Computed values

Calculations on Al$_8$Sn in I4/mmm with DFT (LDA) yield a formation energy of 0.07 eV atom⁻¹.

With PET-OMAD-S (machine-learned potential), we obtain for YPt$_7$ in Fm-3m a longitudinal sound velocity v$_l$ (polycrystalline) of 3.989 km/s, a transverse wave speed c$_T$ in a polycrystalline solid of 1.908 km/s and a θ$_D$ from elastic constants of 254.5 K.

With r2SCAN+SOC, we obtain for ScPt$_6$Cd in P4/mmm (on the lattice of ScPt6Zn) a near-Fermi-level density of states (DOS, window half-width ≈ 0.2 eV) of 0.757 states/eV per atom.

With PET-MAD-S 1.6 (machine-learned potential), we obtain for CdHgSTe in P3m1 (+0.5% biaxial strain in the (11-20) plane) a wavenumber of the lowest-lying optical phonon at the Brillouin zone centre (negative if imaginary) of 27.52 cm⁻¹.

When unstrained Ba3In2O6 (tetragonal, I4/mmm) is measured, the band gap is 2.8 eV (powder). With WC, we obtain for Ba$_3$In$_2$O$_6$ in I4/mmm (-2.4% biaxial strain in the (001) plane) a calculated E$_{gap}$ of 0.98 eV.

Calculations on ZnAl2HfN4 in I-42m with DFT (PBEsol) yield a bulk modulus of 180 GPa.

Calculations on V5CoSi2 in P-4m2 with optB86b-vdW yield an atomic volume of 12.3 A^3/atom.

Calculations on In$_2$AlP$_2$As in P3m1 with DFT (LDA) yield a formation energy of -0.29 eV atom⁻¹.

With hybrid DFT (HSE06), we obtain for Au$_3$AgIn$_3$Sn$_2$ in C222$_1$ an atomic volume of 23.6 A^3/atom.

Calculations on RbNaPb2P2 in P3m1 with DFT (PBEsol) yield a C$_{13}$ of 15.73 GPa, a C$_{33}$ of 29.35 GPa, a C$_{44}$ of 12.52 GPa, a Voigt-Reuss-Hill Poisson ratio ν$_{VRH}$ of 0.257, a longitudinal sound velocity v$_l$ (polycrystalline) of 2.835 km/s and a transverse wave speed c$_T$ in a polycrystalline solid of 1.621 km/s.

Calculations on CH$_2$ClI in Pna2$_1$ (at 4 GPa) with r2SCAN+D4 yield an electron effective mass m* of 1.12 mₑ.

With MS2, we obtain for CsTlCl3 in Pm-3m a near-Fermi-level density of states (DOS, window half-width ≈ 0.2 eV) of 0.197 states/eV per atom.

With DFT (r2SCAN), we obtain for Ba$_2$MnS$_3$ in Pnma (on the lattice of Ba2ZnS3) a calculated E$_{gap}$ of 1.32 eV.

Calculations on Zr$_5$Ga$_2$C$_3$ in R-3m with DFT (PBEsol) yield a C$_{33}$ of 246.0 GPa, a C$_{44}$ of 96.82 GPa, a Voigt-Reuss-Hill Poisson ratio ν$_{VRH}$ of 0.216, a longitudinal sound velocity v$_l$ (polycrystalline) of 6.560 km/s, a transverse wave speed c$_T$ in a polycrystalline solid of 3.950 km/s and a θ$_D$ from elastic constants of 517.6 K.

Calculations on SrCaHf2O6 in P4/mmm with MS2 (remark: doubtful) yield a harmonic average of the effective mass of holes over crystal directions of 1.268 mₑ.

As measured, Ta2O5 (Amm2) has a band gap of 4.0 eV (powder, diffuse reflectance). Calculations on B-Ta$_2$O$_5$ with hybrid DFT (HSE06) yield a calculated minimum vertical band gap of 4.854 eV.

Calculations on MoNi$_5$ in Cmmm with DFT (r2SCAN) yield a calculated E$_{gap}$ of 0.00 eV.

With HSE12s, we obtain for FePt$_3$Cd$_2$ in P4/mmm (on the lattice of FePt3Zn2) a near-Fermi-level density of states (DOS, window half-width ≈ 0.2 eV) of 0.285 states/eV per atom, a near-E$_F$ spin polarization of -31.62 % and a maximum spin magnetic moment on a single atom of 3.861 μ_B.

Calculations on Y$_3$Fe$_2$Au in P4/mmm with PBEsol+DMFT (remark: doubtful: the cell's symmetry or starting geometry may have kept it from a lower structure) yield a largest long-lived d-shell local moment in the paramagnetic state of 1.545 μ_B and a m*/m$_{band}$ of 3.087.

With vdW-DF-cx, we obtain for FePd in R-3m a formation energy of 0.04 eV atom⁻¹.

Calculations on Mg$_2$Ni$_2$Ga$_3$ in C2/m with DFT (r2SCAN) yield a density of 5.872 g/cm³, an average nearest-neighbor distance ⟨d$_{NN}$⟩ of 2.447 Å, a cell parameter a of 9.182 Å, a lattice parameter b of 3.893 Å, a unit-cell parameter c of 6.472 Å and a conventional unit cell angle β of 113.5 °.

With DFT (r2SCAN), we obtain for SrMg$_2$Pd in Cmcm (remark: doubtful: the k-mesh, or the interpolation on it, may be too coarse) a near-Fermi-level density of states (DOS, window half-width ≈ 0.2 eV) of 0.599 states/eV per atom.

Calculations on HfNiSi$_3$ in P2/m (-1.6% biaxial strain in the (100) plane) with hybrid DFT (HSE06) yield a near-Fermi-level density of states (DOS, window half-width ≈ 0.2 eV) of 0.142 states/eV per atom, a strain energy E$_s$ of 8.712 meV atom⁻¹ and an average in-plane stress (tensile positive) of -6.009 GPa.

With DFT (r2SCAN), we obtain for corundum-type In2O3 in R-3c (+0.75% shear strain between [0001] and [1-100]) a strain energy E$_s$ of 0.143 meV atom⁻¹ and a shear stress of 0.495 GPa.

Calculations on Co$_3$Ni$_3$Ge$_2$Si$_4$ in Pm with PET-OMAD-S (machine-learned potential) yield an atomic volume of 11.6 A^3/atom.

With DFT (r2SCAN), we obtain for Pt$_2$Al$_3$ in P-3m1 (+1.2% uniaxial strain along [0001]) a mean lateral strain ε$_{lat}$ of -0.313 %.

Calculations on Rh$_4$Fe in R-3m with PET-OMat-S (machine-learned potential) (remark: without LO-TO splitting) yield an ω$_{max}$(Γ) of 264 cm⁻¹.

Calculations on CaMgYTaO6 in F-43m with sX-LDA yield a calculated E$_{gap}$ of 4.49 eV.

With vdW-DF2, we obtain for In$_3$Ga$_3$PAs$_5$ in R3 (+1% uniaxial strain along [0001]) a strain energy E$_s$ of 0.744 meV atom⁻¹ and a uniaxial stress (tension positive) of 0.872 GPa.

Calculations on HfMn$_2$P$_2$ in I4/mmm with SevenNet-l3i5 (machine-learned potential) (remark: doubtful: it relaxed to a cell whose proportions differ from the given one's by over 8%) yield a wavenumber of the lowest-lying optical phonon at the Brillouin zone centre (negative if imaginary) of 75.04 cm⁻¹.

With DFT (r2SCAN), we obtain for Ta$_5$Ag$_3$ in C2/m a cell parameter a of 10.16 Å, a lattice parameter b of 4.704 Å, a unit-cell parameter c of 6.451 Å, a density of 14.35 g/cm³, an average nearest-neighbor distance ⟨d$_{NN}$⟩ of 2.697 Å and a conventional unit cell angle β of 112.8 °.

Calculations on Zn$_2$SnHfO$_6$ in R3 with HSE06@PBE yield a calculated minimum vertical band gap of 4.570 eV.